First-principles data

| crystal | space group | case | experiment | functional | remark | magnetic moment [Bohr magnetons per atom] |
|---|---|---|---|---|---|---|
| AgP2VSe6 | C2 | - | saturation moment per atom 0.15 μB (isothermal magnetization) | LDA | - | 0.20 |
| AgCoRu2 | Pmmm | - | - | PBEsol | - | 0.25 |
| SnCoNa2O4 | C2/m | +1% biaxial strain in the (001) plane | - | r2SCAN+rVV10 | - | 0.38 |
| HfFe2PbO6 | R32 | - | - | LDA | - | 0.72 |
| SnNiI6 | R3 | - | - | LDA (VWN) | - | 0.25 |
| V3S4Se2 | P-3m1 | +1.5% uniaxial strain along [11-20] | - | PBE+D2 | doubtful | 0.07 |
| Sr2NiTeO6 | I4/m | - | - | WC | not the ground state | 0.20 |
| VZrN2 | P4/mmm | - | - | PBEsol | doubtful | 0.14 |
| SrMnO3 | P63/mmc | on the lattice of BaMnO3 | - | r2SCAN | - | 0.60 |
| GdS | Fm-3m | - | - | PBEsol | not the ground state | 3.41 |
| InCo4Ge3 | R3 | - | - | r2SCAN | - | 0.38 |
| CdMnZnTe3 | Imm2 | - | - | LDA | - | 0.83 |
| VTiHf2Se8 | Pm | - | - | PBE | - | 0.08 |
| Ge2MnTe4 | - | atomically thin sheet | - | rev-vdW-DF2 | - | 0.41 |
| CdFeF4 | P4/mmm | - | - | LDA | - | 0.00 |
| HfVO4 | I-4m2 | - | - | PBE | - | 0.17 |